Within GGA-PBEsol, In2Al5As4P3 (R3m) is found to have a C<sub>13</sub> of 39.45 GPa, a C<sub>33</sub> of 140.0 GPa, a C<sub>44</sub> of 32.91 GPa, a ν<sub>VRH</sub> of 0.278, an empirical Vickers hardness estimate of 5.675 GPa and a longitudinal sound velocity v<sub>l</sub> (polycrystalline) of 5.618 km s⁻¹. Within DFT-LDA, HgAlSI (P3m1, #156) is found to have a C<sub>13</sub> of 10.87 GPa, a C<sub>33</sub> of 35.11 GPa, a C<sub>44</sub> of 7.07 GPa, a ν<sub>VRH</sub> of 0.283, a longitudinal sound velocity v<sub>l</sub> (polycrystalline) of 2.812 km s⁻¹ and a transverse sound velocity v<sub>t</sub> of the polycrystalline aggregate of 1.548 km s⁻¹. TlNO3 (R3m) was studied in r²SCAN (remark: doubtful: it relaxed to a cell whose proportions differ from the given one's by over 8%), where its C<sub>13</sub> equals 16.45 GPa, its C<sub>33</sub> equals 15.29 GPa, its C<sub>44</sub> equals 5.03 GPa, its ν<sub>VRH</sub> equals 0.355, its longitudinal sound velocity v<sub>l</sub> (polycrystalline) equals 2.303 km s⁻¹ and its transverse sound velocity v<sub>t</sub> of the polycrystalline aggregate equals 1.093 km s⁻¹. Within GGA-PBEsol, Al5P4As (I-4) is found to have a C<sub>13</sub> of 63.87 GPa, a C<sub>33</sub> of 123.8 GPa, a C<sub>44</sub> of 57.79 GPa, a ν<sub>VRH</sub> of 0.275, an empirical Vickers hardness estimate of 6.705 GPa and a longitudinal sound velocity v<sub>l</sub> (polycrystalline) of 7.347 km s⁻¹. Within GGA-PBEsol, Cs4HgP2 (R-3m) is found to have a C<sub>13</sub> of 7.05 GPa, a C<sub>33</sub> of 32.47 GPa, a C<sub>44</sub> of 4.70 GPa, a ν<sub>VRH</sub> of 0.303, a longitudinal sound velocity v<sub>l</sub> (polycrystalline) of 2.295 km s⁻¹ and a transverse sound velocity v<sub>t</sub> of the polycrystalline aggregate of 1.221 km s⁻¹. IrNiCu (I4mm) was studied in HSE, where its C<sub>13</sub> equals 176.3 GPa, its C<sub>33</sub> equals 234.1 GPa, its C<sub>44</sub> equals 117.1 GPa, its ν<sub>VRH</sub> equals 0.325, its longitudinal sound velocity v<sub>l</sub> (polycrystalline) equals 4.835 km s⁻¹ and its transverse sound velocity v<sub>t</sub> of the polycrystalline aggregate equals 2.463 km s⁻¹. Within GGA-PBEsol, LuMgPO (R-3m, #166) is found to have a C<sub>13</sub> of 59.87 GPa, a C<sub>33</sub> of 155.0 GPa, a C<sub>44</sub> of 71.98 GPa, a ν<sub>VRH</sub> of 0.263, a longitudinal sound velocity v<sub>l</sub> (polycrystalline) of 5.200 km s⁻¹ and a transverse sound velocity v<sub>t</sub> of the polycrystalline aggregate of 2.950 km s⁻¹. Al<sub>2</sub>GeSe (I-42d, #122) was studied in DFT-LDA, where its C<sub>13</sub> equals 46.34 GPa, its C<sub>33</sub> equals 97.70 GPa, its C<sub>44</sub> equals 43.45 GPa, its ν<sub>VRH</sub> equals 0.270, its longitudinal sound velocity v<sub>l</sub> (polycrystalline) equals 5.406 km s⁻¹ and its transverse sound velocity v<sub>t</sub> of the polycrystalline aggregate equals 3.033 km s⁻¹. Ca2Co3Au (R-3m) was studied in HSE, where its C<sub>13</sub> equals 36.89 GPa, its C<sub>33</sub> equals 105.7 GPa, its C<sub>44</sub> equals 13.48 GPa, its highest spin magnetic moment among all atomic sites equals 1.893 Bohr magnetons, its ν<sub>VRH</sub> equals 0.324 and its longitudinal sound velocity v<sub>l</sub> (polycrystalline) equals 3.853 km s⁻¹. Mg<sub>3</sub>Cd<sub>2</sub>HgS<sub>6</sub> (P3m1, #156) was studied in GGA-PBEsol, where its C<sub>13</sub> equals 43.57 GPa, its C<sub>33</sub> equals 86.79 GPa, its C<sub>44</sub> equals 15.34 GPa, its ν<sub>VRH</sub> equals 0.368, its longitudinal sound velocity v<sub>l</sub> (polycrystalline) equals 4.502 km s⁻¹ and its transverse sound velocity v<sub>t</sub> of the polycrystalline aggregate equals 2.056 km s⁻¹. CsLiCdS2 (I-4m2) was studied in GGA-PBEsol, where its C<sub>13</sub> equals 15.51 GPa, its C<sub>33</sub> equals 41.58 GPa, its C<sub>44</sub> equals 13.12 GPa, its ν<sub>VRH</sub> equals 0.248, its longitudinal sound velocity v<sub>l</sub> (polycrystalline) equals 3.439 km s⁻¹ and its transverse sound velocity v<sub>t</sub> of the polycrystalline aggregate equals 1.990 km s⁻¹. MoZnSb (I4mm) was studied in GGA-PBEsol, where its C<sub>13</sub> equals 98.99 GPa, its C<sub>33</sub> equals 249.1 GPa, its C<sub>44</sub> equals 119.9 GPa, its direction-averaged Drude plasma frequency equals 3.308 eV, its unscreened plasma energy in the basal plane equals 3.529 eV and its ħω_p,c equals 2.814 eV. Within DFT-LDA, CaMgS<sub>2</sub> (P4/mmm, #123) is found to have a C<sub>13</sub> of 31.36 GPa, a C<sub>33</sub> of 158.1 GPa, a C<sub>44</sub> of 39.94 GPa, a ν<sub>VRH</sub> of 0.229, a longitudinal sound velocity v<sub>l</sub> (polycrystalline) of 7.112 km s⁻¹ and a transverse sound velocity v<sub>t</sub> of the polycrystalline aggregate of 4.214 km s⁻¹. Ga4PAs2Sb (P-4m2) was studied in GGA-PBEsol, where its C<sub>13</sub> equals 48.16 GPa, its C<sub>33</sub> equals 104.7 GPa, its C<sub>44</sub> equals 50.57 GPa, its ν<sub>VRH</sub> equals 0.247, its empirical Vickers hardness estimate equals 6.200 GPa and its longitudinal sound velocity v<sub>l</sub> (polycrystalline) equals 4.866 km s⁻¹. Within r²SCAN, HfN (P6<sub>3</sub>/mmc, #194) is found to have a C<sub>13</sub> of 129.6 GPa, a C<sub>33</sub> of 597.8 GPa, a C<sub>44</sub> of 132.2 GPa, a ν<sub>VRH</sub> of 0.245, a longitudinal sound velocity v<sub>l</sub> (polycrystalline) of 6.113 km s⁻¹ and a transverse sound velocity v<sub>t</sub> of the polycrystalline aggregate of 3.554 km s⁻¹. Experiment gives HfN (Fm-3m) a Poisson's ratio of 0.28 (sound velocity). Within GGA-PBEsol, CsScS<sub>2</sub> (R-3m, #166) is found to have a C<sub>13</sub> of 28.29 GPa, a C<sub>33</sub> of 112.9 GPa, a C<sub>44</sub> of 31.38 GPa, a ν<sub>VRH</sub> of 0.243, a longitudinal sound velocity v<sub>l</sub> (polycrystalline) of 4.791 km s⁻¹ and a transverse sound velocity v<sub>t</sub> of the polycrystalline aggregate of 2.790 km s⁻¹. Within GGA-PBEsol, Pt<sub>2</sub>CuIn (I4/mmm, #139) is found to have a C<sub>13</sub> of 172.7 GPa, a C<sub>33</sub> of 252.7 GPa, a C<sub>44</sub> of 74.85 GPa, a direction-averaged Drude plasma frequency of 6.960 eV, an unscreened plasma energy in the basal plane of 6.237 eV and a ħω_p,c of 8.218 eV. Sc<sub>2</sub>SbSe (P4/mmm, #123) was studied in GGA-PBEsol, where its C<sub>13</sub> equals 22.01 GPa, its C<sub>33</sub> equals 195.0 GPa, its C<sub>44</sub> equals 29.95 GPa, its ν<sub>VRH</sub> equals 0.259, its longitudinal sound velocity v<sub>l</sub> (polycrystalline) equals 5.058 km s⁻¹ and its transverse sound velocity v<sub>t</sub> of the polycrystalline aggregate equals 2.884 km s⁻¹. Mg<sub>2</sub>GeSiP<sub>4</sub> (I-4, #82) was studied in GGA-PBEsol, where its C<sub>13</sub> equals 61.08 GPa, its C<sub>33</sub> equals 77.83 GPa, its C<sub>44</sub> equals 46.88 GPa, its ν<sub>VRH</sub> equals 0.311, its longitudinal sound velocity v<sub>l</sub> (polycrystalline) equals 6.516 km s⁻¹ and its transverse sound velocity v<sub>t</sub> of the polycrystalline aggregate equals 3.410 km s⁻¹. tetragonal ZrInGa2 (I-4m2, No. 119) was studied in HSE, where its C<sub>13</sub> equals 44.54 GPa, its C<sub>33</sub> equals 186.9 GPa, its C<sub>44</sub> equals 71.83 GPa, its ν<sub>VRH</sub> equals 0.215, its longitudinal sound velocity v<sub>l</sub> (polycrystalline) equals 5.057 km s⁻¹ and its transverse sound velocity v<sub>t</sub> of the polycrystalline aggregate equals 3.048 km s⁻¹. Within HSEsol, Ta2AuZn (P4/mmm) is found to have a C<sub>13</sub> of 158.2 GPa, a C<sub>33</sub> of 274.1 GPa, a C<sub>44</sub> of 136.6 GPa, a ν<sub>VRH</sub> of 0.312, a longitudinal sound velocity v<sub>l</sub> (polycrystalline) of 4.374 km s⁻¹ and a transverse sound velocity v<sub>t</sub> of the polycrystalline aggregate of 2.287 km s⁻¹. Sc<sub>2</sub>NbZn (P4/mmm, #123) was studied in GGA-PBEsol, where its C<sub>13</sub> equals 79.48 GPa, its C<sub>33</sub> equals 128.8 GPa, its C<sub>44</sub> equals 64.53 GPa, its ν<sub>VRH</sub> equals 0.295, its longitudinal sound velocity v<sub>l</sub> (polycrystalline) equals 5.250 km s⁻¹ and its transverse sound velocity v<sub>t</sub> of the polycrystalline aggregate equals 2.831 km s⁻¹. Within GGA-PBEsol, ZrTi2Pd (P4/mmm) is found to have a C<sub>13</sub> of 104.2 GPa, a C<sub>33</sub> of 157.5 GPa, a C<sub>44</sub> of 80.20 GPa, a direction-averaged Drude plasma frequency of 3.941 eV, an unscreened plasma energy in the basal plane of 4.356 eV and a ħω_p,c of 2.941 eV. Ba<sub>2</sub>LuO<sub>3</sub>Cl (P4/nmm, #129) was studied in GGA-PBEsol, where its C<sub>13</sub> equals 41.02 GPa, its C<sub>33</sub> equals 105.2 GPa, its C<sub>44</sub> equals 27.00 GPa, its ν<sub>VRH</sub> equals 0.285, its longitudinal sound velocity v<sub>l</sub> (polycrystalline) equals 4.301 km s⁻¹ and its transverse sound velocity v<sub>t</sub> of the polycrystalline aggregate equals 2.358 km s⁻¹.